DFT-PBEsol run on β-trisilicon tetranitride, +1.2% [11-20] uniaxial strain finished: energy difference ΔE with respect to the unstrained lattice = 1.441 meV per atom, stress along the uniaxial loading direction (positive for tension) = 3.762 GPa
DFT-PBE run on ordered LiNb0.5Ta0.5O3 (R3, #146) finished: theoretical band gap Eg = 4.12 eV
DFT-PBEsol run on Al4P2AsSb (R3m) finished: isotropic shear modulus μ (Hill approximation) = 38.64 GPa, isotropic Young's modulus in the Voigt–Reuss–Hill (VRH) scheme = 98.34 GPa, elastic constant C11 = 130.4 GPa, elastic constant C12 = 45.48 GPa, elastic constant C13 = 38.49 GPa
DFT-PBE run on Ir2B3 (C2/m), +1.5% uniaxial strain along [001] finished: average volume per atom = 10.2 A^3/atom
DFT-r2SCAN run on Ta2AlLaO8 (C2, #5) finished: lattice parameter a = 6.666 Å, unit-cell edge length b = 11.56 Å, length of lattice vector c = 4.950 Å, density = 6.952 g/cc, mean nearest-neighbor separation = 1.923 Å, β angle of the conventional unit cell = 124.8 degrees
DFT-PBE run on copper (Cu) (Fm-3m, #225) finished: average volume per atom = 12.0 A^3/atom [experiment: volume 11.58 Å³/atom (diffraction)]
DFT-r2SCAN run on PdNi (P-6m2, #187) finished: average volume per atom = 13.1 A^3/atom
rSCAN run on face-centered cubic metallic rhodium finished: elastic constant C44 = 195.4 GPa, Hill-averaged Poisson ratio = 0.260, polycrystalline P-wave velocity = 6.329 km s⁻¹, shear sound speed (polycrystalline) = 3.602 km s⁻¹, Debye temperature (elastic) = 497.8 K [experiment: C44 184.1 GPa (single crystal, 300 K), Poisson's ratio 0.26 (polycrystal, 295 K), longitudinal speed of sound 6 km/s, transverse speed of sound 3470 m/s, Debye temperature 480 K (compiled low-temperature limit)]
DFT-r2SCAN run on Ag5NBr2 (R-3m) (remark: doubtful: it includes the strain energy of another functional's geometry) finished: E_form = 0.23 eV per atom
DFT-r2SCAN run on Al4NPAs2 (Cm, #8) finished: average volume per atom = 18.5 A^3/atom
PBE0@PBE run on SrPbPI, sheet finished: theoretical band gap Eg = 2.34 eV
PET-OMat-S (machine-learned potential) run on MoZrHf2N4 (P3m1, #156), ε_biax = -1% in the (0001) plane finished: energy difference ΔE with respect to the unstrained lattice = 2.660 meV per atom, average in-plane stress (tensile positive) = -3.676 GPa
r2SCAN+rVV10 run on TeCr3O8 (Pm, #6) finished: near-Fermi-level density of states (DOS, window half-width ≈ 0.4 eV) = 0.276 states/eV per atom, spin polarisation near the Fermi level = 79.65 %, largest single-site spin moment (m_max) = 2.047 μ_B
DFT-PBEsol run on ordered AlP0.25As0.75 (Pmm2, #25), ε_biax = -0.8% in the (001) plane finished: energy difference ΔE with respect to the unstrained lattice = 1.047 meV per atom, average in-plane stress (tensile positive) = -0.920 GPa
DFT-PBE run on Pd2V9Er3 (Immm, #71) finished: E_form = 0.19 eV per atom
PBEsol+D3 run on rock-salt aluminium nitride, -1% [111] uniaxial strain finished: energy difference ΔE with respect to the unstrained lattice = 1.788 meV per atom, stress along the uniaxial loading direction (positive for tension) = -7.043 GPa